LDA predicts that orthorhombic AgIn (Pnma) has a density of states within about 0.4 eV of the Fermi level of 0.323 states/eV per atom.
SevenNet-0 (machine-learned potential) predicts that tetragonal CrFeIr6 (P4/mmm) ((1+1) SL) has a shear modulus (Hill average) of 88.59 GPa, a Young's modulus (Hill average) of 243.5 GPa, a Poisson's ratio (Hill average) of 0.374, a longitudinal speed of sound in a polycrystal of 4.832 km/s, a transverse speed of sound in a polycrystal of 2.165 km/s and an elastic Debye temperature of 302.8 K.
WC predicts that tetragonal LaAuCuGaSn (P4/nmm) ((1+1) SL) (remark: doubtful: it includes the strain energy of another functional's geometry) has a formation energy of -0.60 eV per atom.
HSE06 predicts that monoclinic Mg2Zn2SSe3 (Cm) has a volume of 23.8 Å³ per atom.
PBEsol gives tetragonal Zn4SSeTe2 (I-4) a formation energy of -0.55 eV per atom.
PBEsol predicts that orthorhombic MgCoPtSi2 (Amm2) ((2+2) SL) has a calculated band gap of 0.00 eV.
r2SCAN gives monoclinic Y4PTeSe2 (P2/m) a density of states within about 0.4 eV of the Fermi level of 0.374 states/eV per atom.
PET-OMat-S (machine-learned potential) gives BaCoRhAsP (C222) (1 + 1 superlattice) a formation energy of -0.78 eV per atom.
r2SCAN gives Pb2CdSnSe4 (P2/m) a mean distance from Se to its 6 nearest neighbours of 3.010 Å.
HSE06 predicts that triclinic ZnSnGePAs (P1) has a formation energy of -0.07 eV per atom.
PBEsol predicts that tetragonal UCo2Pt2Sn (P-4m2) ((2+2) SL) (remark: doubtful) has a magnetic moment of 0.07 μB per atom.
SevenNet-l3i5 (machine-learned potential) gives orthorhombic YTaO4 (Cmc21) a formation energy of -3.18 eV per atom. Experiment gives YTaO4 (M' monoclinic, P2/c) a formation enthalpy of -2067 kJ/mol, or -3.571 eV/atom (powder, 298 K, oxide melt solution calorimetry with literature oxide enthalpies).
LDA (VWN) predicts that cubic Zn2Si (Fm-3m) has a density of states within about 0.4 eV of the Fermi level of 0.234 states/eV per atom.
r2SCAN gives cubic NaSrSb (F-43m) (remark: doubtful) a hole mass (harmonic mean over directions) of 3.299 m_e.
PBEsol gives tetragonal SiGeS4 (I-4) ((1+1) SL) a shear modulus (Hill average) of 16.58 GPa, a Young's modulus (Hill average) of 40.39 GPa, a highest zone-centre vibration of the computed cell of 522.6 cm⁻¹, a Poisson's ratio (Hill average) of 0.218, a longitudinal speed of sound in a polycrystal of 4.042 km/s and a transverse speed of sound in a polycrystal of 2.427 km/s.
r²SCAN+SOC gives rhombohedral Hf2GaC (R-3m) (remark: doubtful: it includes the strain energy of another functional's geometry) a formation energy of -0.85 eV per atom.
PET-OMAD-S (machine-learned potential) gives orthorhombic Zr8Rh2CuAg (Pmmm) ((1+1) SL) a volume of 19.1 Å³ per atom.
PBEsol predicts that monoclinic Mg4Ag6InHg (P21/m) ((2+2) SL) has a density of states within about 0.4 eV of the Fermi level of 0.243 states/eV per atom.
HSEsol predicts that a nanosheet of Ga2TeSe has a calculated smallest direct gap of 2.050 eV.
vdW-DF-cx predicts that rhombohedral Pt2CoNi2Al3 (R3m) (remark: doubtful: it includes the strain energy of another functional's geometry) has a formation energy of -0.61 eV per atom.
MS-PBEl predicts that tetragonal Fe4Ni2AlGa (P-4m2) ((1+1) SL) has a volume of 11.6 Å³ per atom.
CAM-B3LYP gives trigonal CaBeSbH (P3m1) a calculated band gap of 4.45 eV.
PBEsol predicts that trigonal TiCrMo2C2N2 (P-3m1) ((2+2) SL) has a volume of 9.5 Å³ per atom.
TASK gives rhombohedral Sc4Cu2ZnAl (R-3m) a density of states within about 0.4 eV of the Fermi level of 0.603 states/eV per atom.
LDA gives hexagonal BaSrO2 (P-6m2) ((1+1) SL) a volume of 17.6 Å³ per atom.
HSE06 predicts that tetragonal BaMg2Sb2 (I4/mmm) has a calculated band gap of 0.86 eV.
rVV10 gives a sheet of Ni3GeTe2 (two layers, turned 180°, Te over Ge) a density of states within about 0.2 eV of the Fermi level of 0.658 states/eV per atom and a binding energy of the two layers of 0.558 J/m².
PBEsol gives orthorhombic AlInB4 (Pmmm) ((1+1) SL) a density of 5.115 g/cm³, a mean distance to the nearest neighbour of 2.014 Å, a lattice constant a of 3.094 Å, a lattice constant b of 3.624 Å, a lattice constant c of 5.358 Å and a mean distance from Al to its 12 nearest neighbours of 2.528 Å.
mBEEF predicts that tetragonal CoSiGe (P4/nbm) ((2+2) SL) has a density of states within about 0.4 eV of the Fermi level of 0.368 states/eV per atom.
PBEsol gives tetragonal Ni3HgAl2 (P4/mmm) a calculated band gap of 0.00 eV.
r²SCAN+D3(BJ) gives monoclinic HfZrTi2Te8 (P21/m) ((2+2) SL) a volume of 28.8 Å³ per atom.
PET-OMat-S (machine-learned potential) predicts that trigonal Ir3PtCo2 (P3m1) has a volume of 13.7 Å³ per atom.